DFT results

AM05 run on cubic AgPdSc2 (Fm-3m) finished: density of states within about 0.2 eV of the Fermi level = 0.826 states/eV per atom, mean Fermi velocity = 4.567 10⁵ m/s
r²SCAN run on MnFe2Pt2Ni (P4/mmm) (remark: not the ground state) finished: lattice constant a = 2.749 Å, lattice constant c = 10.67 Å, density = 12.67 g/cm³, mean distance to the nearest neighbour = 2.599 Å
r²SCAN run on tetragonal NiRuTi2P2 (I-42d) finished: formation energy = -0.9 eV/atom
HSE run on orthorhombic K2SI3Br3 (Fmm2), under biaxial strain of +2.4% in the (001) plane, other dimensions fixed (remark: doubtful) finished: hole mass (harmonic mean over directions) = 0.891 m_e
GLLB-SC run on Hf3ZrO8 (P-4m2), -1% biaxial strain in the (001) plane finished: mean electron effective mass = 1.15 m_e
TPSSh run on tetragonal ordered Mg0.25Zn0.25Hg0.5Te (I-42m), under biaxial strain of +3% in the (001) plane, other dimensions fixed finished: calculated smallest direct gap = 0.884 eV
r²SCAN run on tetragonal ordered FeRu2In0.5Ga0.5 (P4/mmm) finished: density of states within about 0.2 eV of the Fermi level = 0.889 states/eV per atom, spin polarisation near the Fermi level = 55.26 %, largest spin moment on one atom = 3.160 μB
r²SCAN run on monoclinic Sc3SiSe2 (C2/c) finished: formation energy = -1.6 eV/atom
r²SCAN run on monoclinic ordered In0.6Al0.4P (C2/m), (001) plane strained biaxially by +2.4% finished: lattice constant a = 12.84 Å, lattice constant b = 3.833 Å, lattice constant c = 9.172 Å, density = 4.726 g/cm³, mean distance to the nearest neighbour = 2.613 Å, shortest distance from Al to its first shell of neighbours = 2.556 Å
rSCAN run on YScO4 (Cm) finished: calculated band gap = 4.0 eV
r²SCAN run on Sn4SbAs2 (Fmm2) finished: density of states within about 0.4 eV of the Fermi level = 0.318 states/eV per atom
GGA-PBEsol run on γ-copper(I) bromide (F-43m) finished: Poisson's ratio (Hill average) = 0.397, longitudinal speed of sound in a polycrystal = 3.612 km/s, transverse speed of sound in a polycrystal = 1.495 km/s, elastic Debye temperature = 179.5 K; vs measured: longitudinal speed of sound = 3.33 km/s (single crystal, low temperature, resonant Brillouin scattering), Debye temperature = 207 K (300 K)
GGA-PBEsol run on trigonal Ga2Rh3Mn (P-3m1), +−+− spin arrangement finished: net magnetic moment = 0.0 μB/atom
r²SCAN run on tetragonal InLa2O2 (I4/mmm) finished: formation energy = -2.6 eV/atom
r²SCAN run on trigonal Nb3TiSi2Sn2 (P-3m1), P-3m1 ordering, 5% unlike pairs finished: density of states within about 0.4 eV of the Fermi level = 0.479 states/eV per atom, energy relative to the P3m1 order = -1.389 meV/atom
PET-OMAD-S (machine-learned potential) run on tetragonal Sn2HgLu (P4/nmm) finished: volume = 23 Å³/atom
r2SCAN+D3(BJ) run on orthorhombic C2H6Cl5SeTa (Cmc21) finished: hole mass (harmonic mean over directions) = 4.211 m_e
HSE run on hexagonal Mn6Ge2P (P-62m), ferromagnetic configuration finished: net magnetic moment = 1.1 μB/atom
GGA-PBEsol run on Co2IrNi3Ga2 (P-4m2), +1.5% biaxial strain in the (001) plane, other dimensions held finished: net magnetic moment = 0.5 μB/atom
GGA-PBEsol run on trigonal Ni12Zr2Si7 (P-3), (11-20) plane strained biaxially by -3.6% finished: density of states within about 0.4 eV of the Fermi level = 0.491 states/eV per atom, energy relative to the unstrained cell = 30.21 meV/atom, mean in-plane stress, positive in tension = -11.54 GPa
mBEEF run on SnGe3STeSe2 (Aem2) (remark: doubtful: it includes the strain energy of another functional's geometry) finished: formation energy = -0.1 eV/atom
HLE16 run on trigonal W3S2Se4 (P3m1) finished: hole mass (harmonic mean over directions) = 0.819 m_e
LDA run on triclinic C5H6N2O5 (P-1) finished: calculated smallest direct gap = 2.625 eV
r²SCAN run on Ba2Bi2O5 (P21/c) finished: lattice constant a = 7.415 Å, lattice constant b = 7.542 Å, lattice constant c = 6.169 Å, density = 7.568 g/cm³, mean distance to the nearest neighbour = 2.212 Å, β of the conventional cell = 100.7 °; vs measured: a = 7.341, b = 7.579, c = 6.072 Å (synchrotron X-ray and neutron powder diffraction, on the paper's own axes)
r²SCAN run on MoSi2C3 (Cmc21) finished: calculated band gap = 0.0 eV
r²SCAN run on monoclinic AgYSe2 (C2/m), under biaxial strain of +3% in the (100) plane, other dimensions fixed finished: mean distance to the nearest neighbour = 2.733 Å, shortest distance from Ag to its first shell of neighbours = 2.654 Å, longest distance from Ag to its first shell of neighbours = 3.007 Å
GGA-PBEsol run on orthorhombic MnMg3O4 (Cmmm) finished: shear modulus (Hill average) = 99.70 GPa, Young's modulus (Hill average) = 247.3 GPa, largest spin moment on one atom = 4.212 μB, Poisson's ratio (Hill average) = 0.240, longitudinal speed of sound in a polycrystal = 8.426 km/s, transverse speed of sound in a polycrystal = 4.926 km/s
LAK run on Pb2SnS3 (Pmmn) (remark: doubtful: it includes the strain energy of another functional's geometry) finished: formation energy = -0.7 eV/atom
MS-B86bl run on hexagonal TiC (titanium carbide) (P-6m2) finished: volume = 11 Å³/atom; vs measured: TiC (Fm-3m): volume = 10.13 Å³/atom (diffraction)
GGA-PBEsol run on V8Ge (I4/mmm) finished: bulk modulus = 194 GPa
PET-MAD-S 1.6 (machine-learned potential) run on triclinic Tl2ScYSe4 (P1) finished: formation energy = -1.6 eV/atom
HSE run on Sn3O4 (P21/c), -0.75% uniaxial strain along [001] finished: calculated band gap = 2.5 eV; vs measured: Sn3O4 (P21/c): band gap = 2.46 eV (powder, nanostructure, UV-vis diffuse reflectance)